Simulation summary

| formula | symmetry | system | functional | remark | calculated direct gap Eg^dir [eV] | measured |
|---|---|---|---|---|---|---|
| cubic BaSnO3 | Pm-3m, cubic | on the r2SCAN structure | G₀W₀@r2SCAN | - | 3.51 | smallest direct gap = 3.1 eV (cubic perovskite, single crystal, optical transmission) |
| Zn2MoO4(SeO3) | P2_1, monoclinic | on the r2SCAN structure | r2SCANh | - | 5.05 | - |
| pyrophanite (MnTiO3) | R-3, rhombohedral | - | GGA-PBEsol | - | 1.25 | - |
| monoclinic Cu2GeS3 | Cc, monoclinic | - | r2SCAN+rVV10 | - | 0.46 | band gap = 1.65 eV (powder, 295 K, quantum-efficiency edge) |
| ScSI | Pmmn, orthorhombic | on the r2SCAN+rVV10 structure | B3LYP | it relaxed far from the starting structure | 3.08 | - |
| Ba2GdInTe5 | Cmc2_1, orthorhombic | - | PBE0 | - | 2.11 | - |
| SmScO3 | Pnma, orthorhombic | on the r2SCAN structure | r2SCANh | 4f levels left out | 5.93 | SmScO3 (Pnma): band gap = 5.55 eV (film, ellipsometry) |
| MoSi2-type OsAl2 | - | - | PBE0 | - | 2.77 | - |
| Pb2(VO)3(SeO3)5 | Pnma, orthorhombic | on the r2SCAN+U structure | LC-ωPBE | - | 9.59 | - |
| Na3Sn2ClF6 | R-3c, rhombohedral | - | r2SCAN+rVV10 | - | 3.77 | - |
| zinc-blende CdTe | F-43m, cubic | - | RPBE | - | 0.60 | band gap = 1.45 eV (298 K) |
| vacancy-ordered double perovskite Cs2TeBr6 | - | on the r2SCAN+rVV10 structure | G₀W₀@HSE06 | - | 3.84 | - |